Computed values

Zr2PtGe (P21/m), (010) surface, 7.8 Å film; r2SCAN+SOC; density of states within about 0.2 eV of the Fermi energy: 0.673 states/eV per atom
VTa3NbC5 (R3m), neutral Ta vacancy (site 2 of 3), 40-atom cell, from the pure elements; DFT (PBEsol); E_form: 4.75 eV
yttrium copper germanide (YCu6Ge2) (P4/mmm), Ge-site Pb, 1-in-8 replacement; hybrid DFT (HSE06); substitution energy: 1.47 eV
2H ε-gallium monoselenide; DFT (r2SCAN); theoretical largest energy gap near the Fermi level: 1.447 eV; theoretical gap between the highest occupied and lowest unoccupied levels: 1.447 eV [observed: band gap = 2.03 eV (300 K, quoted from Bube 1960)]
intermetallic Mo6CoAg (Pm-3), Ag-site In, 1-in-4 replacement; DFT (PBEsol) (remark: doubtful); total magnetic moment per cell: 4.436 μB
manganese phosphide (Mn3P) (Cmcm), (001) face, d_slab = 6.9 Å; hybrid DFT (HSE06) (remark: not the ground state); theoretical bandgap energy: 0.00 eV [observed: bulk Mn3P (I-4): band gap = 0 eV (a metal, no gap)]
SrPtAgGa2 (P4/nmm), (100) surface, 6.6 Å film; hybrid DFT (HSE06); theoretical bandgap energy: 0.00 eV
Zn3Mg2SSe4 (R3m), Mg-site Bi (site 2 of 2), 1-in-8 replacement; DFT (r2SCAN); substitution energy: 4.32 eV
intermetallic Hf4Mn (I4/m), Hf-site Ti, 1-in-20 replacement; r2SCAN+SOC (remark: doubtful: it includes the strain energy of another functional's geometry); substitution energy: -0.02 eV
intermetallic MoRu2Al(110) (P4/mmm), d_slab = 4.2 Å; vdW-DF3-opt1 (remark: doubtful: it includes the strain energy of another functional's geometry); E_surf: 2.66 J m⁻²
scandium hafnium phosphide (ScHfP2) (R-3m), (11-20) face, d_slab = 12.9 Å; DFT (r2SCAN); density of states within about 0.2 eV of the Fermi energy: 0.431 states/eV per atom
4H-stannic sulfide (P63mc), Sn-site Rh, 1-in-8 replacement; hybrid DFT (HSE06); theoretical largest energy gap near the Fermi level: 1.428 eV; theoretical gap between the highest occupied and lowest unoccupied levels: 0.000 eV [observed: undoped SnS2 (4-layer polytype, P63mc): band gap = 2.22 eV (optical absorption)]
rubidium bismuth bromide (RbBi2Br7) (P-1); PET-MAD-S 1.6 (machine-learned potential); formation energy from the elements: -1.22 eV/atom
vanadium cobalt germanide (VCoGe) (F-43m), Ge-site As, 1-in-8 replacement; DFT (r2SCAN) (remark: doubtful: the moment doesn't fit the electron count, so bands are partly filled on this k-mesh); theoretical largest energy gap near the Fermi level: 0.777 eV; theoretical gap between the highest occupied and lowest unoccupied levels: 0.000 eV
Zr3W3N4 (C2); DFT (PBEsol); Debye temperature from elastic wave velocities: 475.7 K
intermetallic Ag7Cu(100) (Cmmm), d_slab = 15.5 Å; hybrid DFT (HSE06) (remark: doubtful: it includes the strain energy of another functional's geometry); E_surf: 0.92 J m⁻²
intermetallic MnAu3Cu4 (Pmma), Mn-site Fe, 1-in-4 replacement; DFT (PBEsol); substitution energy: 0.39 eV
HfNb2Si2 (P4/mbm), (101) surface, 10.8 Å film; DFT (r2SCAN); average nearest-neighbor distance: 2.552 Å; slab thickness d between the centres of the outermost atoms: 10.07 Å; shortest nearest-neighbor distance: 2.395 Å
hafnium tantalum aluminum carbide (Hf3TaAl2C2) (P3m1), neutral missing Hf atom (site 1 of 3), simulation box of 32 atoms; optB86b-vdW; density of states within about 0.4 eV of the Fermi energy: 0.378 states/eV per atom
silver tin selenide (Ag5SnSe6) (C2/m), (010) face, d_slab = 5.8 Å; r2SCAN+SOC; WF: 4.90 eV
calcium copper indium silicide (Ca3CuIn3Si2) (P-62m), (10-10) face, d_slab = 6.2 Å; hybrid DFT (HSE06) (remark: doubtful: it includes the strain energy of another functional's geometry); E_surf: 1.00 J m⁻²
CuAu-ordered CuInS2 (P-4m2); WC; modulus of rigidity (Hill average): 25.76 GPa; Hill Young's modulus EH: 69.53 GPa; elastic stiffness coefficient c11: 123.4 GPa; elastic stiffness coefficient c12: 43.05 GPa; elastic stiffness coefficient c13: 65.68 GPa
BeGeSb2 (I-42d); PET-OMat-S (machine-learned potential); modulus of rigidity (Hill average): 32.71 GPa; Hill Young's modulus EH: 81.09 GPa; elastic stiffness coefficient c11: 82.39 GPa; elastic stiffness coefficient c12: 38.49 GPa; elastic stiffness coefficient c13: 35.38 GPa; elastic stiffness coefficient c33: 83.69 GPa
intermetallic YAg2In, thin film exposing the (110) face, ≈10 Å thick, Ag → Cd substitution at the outermost Ag sites; DFT (r2SCAN); WF: 4.04 eV